Simulation summary

InPtSr in #62 was studied in DFT (LDA), where its D(E) averaged from about 0.4 eV below to about 0.4 eV above E_F equals 0.523 states/eV per atom.
As measured, NiSb2O6 (P42/mnm) has an ordered moment of 1.6 μB (for Ni, 1.5 K, neutron powder diffraction). NiSb2O6 in Cmmm was studied in DFT (LDA), where its D(E) averaged from about 0.4 eV below to about 0.4 eV above E_F equals 0.218 states/eV per atom, its spin polarization near the Fermi level equals -63.94 % and its maximum spin magnetic moment on a single atom equals 1.574 μB.
In8Rh2CaSr in #25 was studied in DFT-PBEsol, where its D(E) averaged from about 0.4 eV below to about 0.4 eV above E_F equals 0.283 states/eV per atom.
Al3Cu5Ni4 in #156 was studied in r2SCAN+rVV10, where its D(E) averaged from about 0.4 eV below to about 0.4 eV above E_F equals 0.456 states/eV per atom.
Within vdW-DF-cx, ordered HfSe1.8Te0.2 in #156 is found to have a D(E) averaged from about 0.4 eV below to about 0.4 eV above E_F of 0.167 states/eV per atom.
Within DFT (r2SCAN), HfScIr2 in P4/mmm is found to have a D(E) averaged from about 0.4 eV below to about 0.4 eV above E_F of 0.673 states/eV per atom and a total-energy difference E − E(ordered Fm-3m) of 5.083 meV atom⁻¹.
Within DFT (LDA), Ga12AuPtSr2 in #139 is found to have a D(E) averaged from about 0.4 eV below to about 0.4 eV above E_F of 0.293 states/eV per atom.
Within HSE12s, Ni2Mn in #11 (under uniaxial strain of -1.5% in the [100] direction) (remark: doubtful: the cells may be in different spin or electronic states, so their differences needn't come from the stated change) is found to have a D(E) averaged from about 0.4 eV below to about 0.4 eV above E_F of 0.300 states/eV per atom, a spin polarization near the Fermi level of -5.57 % and a maximum spin magnetic moment on a single atom of 4.235 μB.